Calculated properties

At the rev-vdW-DF2 level, W2Ta2Se7Te (No. 156) shows a cell volume per atom of 21.9 Å^3/atom.
According to DFT-PBE, Sr3BAsO3 (No. 194) has an elastic stiffness coefficient c33 of 74.91 GPa and an elastic stiffness coefficient c44 of 30.71 GPa.
At the CHGNet 0.3.0 (machine-learned potential) level, SiO2 (P6222) shows a cell volume per atom of 14.1 Å^3/atom. In the lab, SiO2 (P6222) shows a volume of 13.23 Å³/atom (diffraction).
At the DFT-PBE level, Na2SrSnO4 (No. 187) shows a lattice parameter a of 4.039 angstrom, a unit-cell edge length c of 9.371 angstrom, a volumetric mass density of 3.967 g/cm³, a mean nearest-neighbour (NN) spacing of 2.190 angstrom, a min. Sn–1NN distance of 1.955 angstrom and a maximum distance from Sn to its first-shell neighbors of 1.955 angstrom.
At the rev-vdW-DF2 level, TaW (No. 65) (-1.2% biaxial strain in the (001) plane) shows a cell volume per atom of 16.6 Å^3/atom.
At the PET-MAD-S 1.6+D3(BJ) (machine-learned potential) level, SnSi2N4 (No. 74) (remark: without LO-TO splitting) shows a top zone-centre optical mode of 900 cm-1.
At the DFT (r2SCAN) level, CdZnS2 (No. 156) shows a calculated direct band gap of 1.942 eV.
According to rev-vdW-DF2, SrSiS3 (No. 160) has a volumetric mass density of 3.381 g/cm³, a mean nearest-neighbour (NN) spacing of 2.588 angstrom, a lattice parameter a of 3.723 angstrom, a unit-cell edge length c of 26.01 angstrom and a mean bond length between the Si site and its 6 nearest neighbours of 2.510 angstrom.
According to DFT-PBEsol, TiTaMo2 (No. 123) has an average DOS within approximately ±0.2 eV of the Fermi level of 1.272 states/eV per atom and an average vF of 4.388 10⁵ m/s.
At the DFT-PBE level, Sr2ZnMoO6 (No. 225) (at 7.5 GPa) shows a lattice parameter a of 7.886 angstrom, a volumetric mass density of 5.857 g/cm³ and a mean nearest-neighbour (NN) spacing of 2.095 angstrom.
At the DFT-PBE level, Hf2Ti3SiCN3 (No. 44) shows an average DOS within approximately ±0.2 eV of the Fermi level of 0.430 states/eV per atom.
At the MACE-MPA-0 (machine-learned potential) level, Ti3TaCo12 (No. 166) shows a polycrystalline shear modulus in the Voigt-Reuss-Hill approximation of 83.94 GPa, a Hill-averaged Young's modulus of 220.6 GPa, an elastic stiffness coefficient c11 of 345.9 GPa, an elastic stiffness coefficient c12 of 139.2 GPa, an elastic stiffness coefficient c13 of 108.6 GPa and an elastic stiffness coefficient c33 of 372.4 GPa.
At the DFT-PBEsol level, w-BN (P63mc) (+1.6% biaxial strain in the (11-20) plane) shows a lattice parameter a of 2.571 angstrom, a unit-cell edge length c of 4.273 angstrom, a volumetric mass density of 3.402 g/cm³, a mean nearest-neighbour (NN) spacing of 1.566 angstrom, a min. N–1NN distance of 1.566 angstrom and a maximum distance from N to its first-shell neighbors of 1.601 angstrom. As measured, unstrained BN (wurtzite, P63mc) has a = 2.55, c = 4.213 Å and a density of 3.48 g/cm³ (300 K).
At the DFT-PBE level, a sheet of PbO (+1.5% uniaxial strain in its plane, at right angles to a shortest lattice vector) shows an ionization energy of 4.50 eV.
At the DFT-PBE level, La5Fe2Al3 (No. 63) shows a maximum local spin moment of 1.320 μB.
At the MACE-MPA-0+D3(BJ) (machine-learned potential) level, 1T-HfS2 (No. 164) (+3% biaxial strain in the (0001) plane, other dimensions held) shows a strain energy of 20.99 meV atom⁻¹ and an average in-plane stress (σxx + σyy)/2 (tensile > 0) of 4.790 GPa.
At the HSE06@PBE level, alpha-NaS (P-62m) (+1% biaxial strain in the (0001) plane) shows a calculated bandgap of 1.91 eV.
According to DFT-PBEsol, antifluorite Li2S (No. 225) (-2% biaxial strain in the (001) plane) (remark: without LO-TO splitting) has a top zone-centre optical mode of 408 cm-1. In experiments on unstrained Li2S (Fm-3m), the highest zone-centre phonon is 373 cm⁻¹ (powder, Raman spectroscopy).
According to PW91, In3GaPAs3 (No. 160) (+1.5% uniaxial strain along [11-20]) has a strain energy of 1.260 meV atom⁻¹ and a uniaxial stress (tension positive) of 0.999 GPa.
At the PBE+D3(BJ) level, Ga4Al2P3As3 (Cm) shows a directionally averaged hole effective mass (harmonic mean) of 0.227 m₀.
According to rev-vdW-DF2, GeSi5N8 (No. 82) has a cell volume per atom of 10.1 Å^3/atom.
At the DFT (r2SCAN) level, Rb3TaO8 (No. 121) (+2.4% uniaxial strain along [100], other dimensions held) shows a calculated bandgap of 3.77 eV.
At the RPBE level, Mg2Cd4ZnHgTe8 (No. 44) (+2% biaxial strain in the (001) plane) shows a calculated direct band gap of 0.823 eV.
At the PBE+D3(BJ) level, CdSnS2 (No. 160) (+0.75% uniaxial strain along [1-100]) shows a calculated bandgap of 0.59 eV.
At the MACE-MPA-0 (machine-learned potential) level, Mg2CdHg3O6 (No. 146) shows a cell volume per atom of 15.9 Å^3/atom.
According to DFT (LDA), MoSeTe (No. 187) (+2.4% biaxial strain in the (0001) plane) has a calculated bandgap of 0.27 eV.
At the GFN1-xTB (tight binding) level, InGa4As5 (No. 160) shows an elastic stiffness coefficient c44 of 22.37 GPa, a Poisson's ratio (Hill) of 0.302, an empirically estimated Vickers hardness of 3.995 GPa, a polycrystalline longitudinal sound velocity of 4.214 km s⁻¹, a shear sound speed (polycrystalline) of 2.242 km s⁻¹ and a θD from elastic constants of 257.7 K.
According to DFT-PBE, HfV2C3 (No. 12) has a cell volume per atom of 10.3 Å^3/atom.
According to DFT (LDA), RuIr5 (C2/m) (-1.2% uniaxial strain along [001]) has an average DOS within approximately ±0.2 eV of the Fermi level of 0.826 states/eV per atom, a strain energy of 4.169 meV atom⁻¹ and a uniaxial stress (tension positive) of -8.116 GPa.
According to DFT-PBE, PbSb2O6-type SrSb2O6 (remark: without LO-TO splitting) has a top zone-centre optical mode of 629 cm-1.
At the rev-vdW-DF2 level, RbNb2O5 (No. 65) shows an average DOS within approximately ±0.2 eV of the Fermi level of 0.217 states/eV per atom.
At the rev-vdW-DF2 level, Pb2SnI6 (P3m1) (+3% biaxial strain in the (0001) plane) shows a CBM effective mass of 0.37 m₀.